DFT results

## Li$_4$P$_2$S$_6$ (lithium hexathiohypodiphosphate) (space group #162)
r2SCAN results
computed band gap: 2.95 eV
experimental value: Li4P2S6 (trigonal P321): band gap 3.74 eV (powder, diffuse reflectance spectroscopy)

## In$_2$Sb (space group #139)
LDA results
density: 7.36 g/cm³
states at Fermi level: 0.38 per eV per atom